First-principles data

HSE06 predicts that SrO2 (Cmcm) has a calculated smallest direct gap of 4.842 eV.
Measurements on Ca4LaB3O10 (Cm) find a volume of 13.01 Å³/atom (diffraction). MACE-MPA-0 (machine-learned potential) gives Ca4LaB3O10 (Cm) a volume of 13 Å³ per atom.
HSE06+D3(BJ) gives Sn2TiSe4Te2 (C2/m) a calculated band gap of 0.0 eV.
MN15-L gives YHBr2 (P63/mmc) a hole mass (harmonic mean over directions) of 2.665 m_e.
HISS gives Hg2MgSSe2 (P3m1) a mean electron effective mass of 0.10 electron masses.
GLLB-SC gives B4P3N (Imm2) (+3% biaxial strain parallel to (010)) a calculated smallest direct gap of 1.270 eV.
mBEEF gives BaIrNiCu (R3m) (+1.6% biaxial strain parallel to (0001)) a density of states within about 0.2 eV of the Fermi level of 0.679 states/eV per atom, a mean Fermi velocity of 2.423 10⁵ m/s, an energy relative to the unstrained cell of 9.386 meV/atom and a mean in-plane stress, positive in tension of 4.524 GPa.
HSE06 gives Tl2SCl4IBr (I4mm) (cell parameters taken from Cs2SCl4IBr) a mean distance to the nearest neighbour of 2.619 Å and a mean distance from the Tl site to its 12 nearest neighbours of 3.859 Å.